Computed values

crystal; symmetry; system; method; remark; result; observed
Sc5SbTe5; C2/m; -; r2SCAN+rVV10; -; V/N 27 Å3/atom; -
Zr3P(110) surface; P4_2/n; -; DFT-r2SCAN; -; γ_surf 1.8 J/m^2; -
GdHfW3(N2)(N3)23; P1; -; r2SCAN+rVV10; -; "largest site-resolved magnetic moment 6.88 μB; magnetisation μ_0M 0.00 T; energy by which FM order is favored over the best competing order -2 meV per magnetic atom"; -
double perovskite La2MgGeO6; -; point defect Ru_{i}; r2SCAN, against HSE06's band edges; -; "donor level below the CBM 3.12 eV; depth of the deepest CTL from the closest band edge 2.87 eV"; -
CuScS2; P3m1; -; DFT-r2SCAN; -; V/N 18 Å3/atom; volume 18.40 Å³/atom (diffraction)
Pb2Bi2Cu2O4TeSe; P4mm; -; r2SCAN+rVV10; -; "D_calc 9.12 g/cm3; signed distance to the hull of all other phases (positive above) 22 meV/atom; cohesive energy 3.90 eV per atom"; -
GeSbS3; R-3; -; r2SCAN+rVV10; -; V/N 26 Å3/atom; -
YThBeAl2Si3(0001) surface; P6_3mc; -; DFT-r2SCAN; -; γ_surf 0.9 J/m^2; -
Cs2GeO3; Cmcm; -; DFT-HSE06; -; V/N 23 Å3/atom; Cs2GeO3 (P21/c): volume 22.51 Å³/atom (diffraction)
Tl2Ce2O7; Fd-3m; -; DFT-r2SCAN; -; "D_calc 8.14 g/cm3; cohesive energy 4.93 eV per atom"; -
β-SiB3(010) surface; -; -; DFT-r2SCAN; may be polar; γ_surf 2.1 J/m^2; -
KTa3MoSi8N16; P-6m2; -; DFT-r2SCAN; -; net spin moment 0.0 μB/atom; -
Co3BeAl2(103) surface; P4/mmm; no spin; DFT-r2SCAN; -; γ_surf 2.7 J/m^2; -
KGdHfO4; P-421m; -; DFT-r2SCAN; the magnetic order is undecided; "largest site-resolved magnetic moment 6.82 μB; magnetisation μ_0M 0.00 T; energy by which FM order is favored over the best competing order -2 meV per magnetic atom"; -
Ca2BeWO6; Fm-3m; -; DFT-r2SCAN; -; V/N 10 Å3/atom; -
ErPt; Pnma; -; DFT-r2SCAN; -; average energy of a set of vacancies 1.96 eV; -
Ba6NiGe14Si9O54; P3; -; DFT-r2SCAN; -; "D_calc 4.41 g/cm3; signed distance to the hull of all other phases (positive above) 24 meV/atom; cohesive energy 5.57 eV per atom"; -
GdGe16PTe30; P1; -; r2SCAN+rVV10; -; "D_calc 5.44 g/cm3; signed distance to the hull of all other phases (positive above) 73 meV/atom; cohesive energy 3.15 eV per atom"; -
Ti9Ru15Ge8; P4_2/nnm; -; DFT-r2SCAN; -; V/N 14 Å3/atom; -
Zr4GaSb; P-6m2; (11-20) surface; DFT-r2SCAN; -; γ_surf 1.4 J/m^2; -
LiMgInTe3; Cc; -; DFT-r2SCAN; -; "D_calc 4.35 g/cm3; signed distance to the hull of all other phases (positive above) 15 meV/atom; cohesive energy 2.94 eV per atom"; -
PdInSn; P4_2/mmc; -; DFT-r2SCAN; -; ΔE_f -0.4 eV per atom; -
ZnAl2SiN4; Pc; -; DD-r2SCANH with spin-orbit coupling; -; computed energy band gap 5.9 eV; -
CsAlTeS; Cc; -; r2SCAN+rVV10; -; ΔE_f -1.3 eV per atom; -
CsSiC3; P-3m1; -; DFT-r2SCAN; -; "elastic shear modulus 38 GPa; modulus of elasticity 97 GPa"; -
SrCu2Te2; Pnma; -; DFT-r2SCAN; -; ΔE_f -0.8 eV per atom; -
InHf3N5; Cmcm; -; DFT-r2SCAN; -; ΔE_f -1.4 eV per atom; -
Sr7Mg4Cd13As16; P3m1; -; r2SCAN+rVV10; -; V/N 25 Å3/atom; -
Y5Ta2O12; C2/m; -; r2SCAN+rVV10; -; net spin moment 0.0 μB/atom; -
Rb2Co3Ni6In6Sn5; R3m; -; r2SCAN+rVV10; -; ΔE_f -0.2 eV per atom; -
InRh3Te2S3; P2_12_12_1; -; r2SCAN+rVV10; -; V/N 19 Å3/atom; -
Ta8MoN15; C2/m; -; DFT-r2SCAN; -; ΔE_f -1.2 eV per atom; -